{"compound": "TlAgZn14S16", "space_group": "Cm", "system": "(10-1) surface", "method": "r2SCAN", "remark": "may be polar", "surface energy [J/m^2]": 0.69}
{"compound": "Ac2HfMgS6", "space_group": "P2_1/c", "method": "G0W0 with the Wannier-Mott model (from r²SCAN)", "remark": "with the binding by the Wannier-Mott model", "lowest direct excitonic transition energy from G₀W₀ and the Bethe–Salpeter equation [eV]": 3.50}
{"compound": "SrCaTiGeO6", "space_group": "R3", "system": "(01-15) surface", "method": "r2SCAN", "surface energy [J/m^2]": 1.16}
{"compound": "(212)-oriented BNiRh2Sc surface", "space_group": "P4/mmm", "system": "nonmagnetic calculation", "method": "r2SCAN", "WF [eV]": 4.42}
{"compound": "O26Sr27", "space_group": "Fm-3m", "method": "HSE06", "magnetic moment per atom [μB per atom]": 0.00}
{"compound": "HfMgO3", "space_group": "P6_3/mmc", "method": "r2SCAN", "computed electronic band gap [eV]": 4.11}
{"compound": "ordered In0.8Ga0.2As", "space_group": "I-4m2", "method": "HSE06", "computed electronic band gap [eV]": 0.50, "experimental value": "In0.8Ga0.2As (alloy, zinc blende, F-43m): band gap = 0.52 eV (film, 300 K, photoluminescence)"}
{"compound": "Ba6Mg2MnMo2O18Sn", "space_group": "Immm", "method": "r2SCAN", "shear modulus G [GPa]": 87, "elastic modulus [GPa]": 215}
{"compound": "(100)-oriented C3NTi4 surface", "space_group": "Pm-3m", "system": "sites: 1", "method": "RPA, on RPBE's structures", "ΔE_H* (RPA) [eV]": -0.11}
{"compound": "CdInSbTe", "space_group": "Pmn21", "method": "r²SCAN+rVV10", "calculated density [g/cm³]": 5.71, "atomization energy per atom [eV atom⁻¹]": 2.66}
{"compound": "AcPt4In", "space_group": "F-43m", "method": "r2SCAN", "enthalpy of formation [eV atom⁻¹]": -0.84}
{"compound": "In22MgS48Sc8Tc", "space_group": "R3", "method": "HSE06", "computed electronic band gap [eV]": 2.03}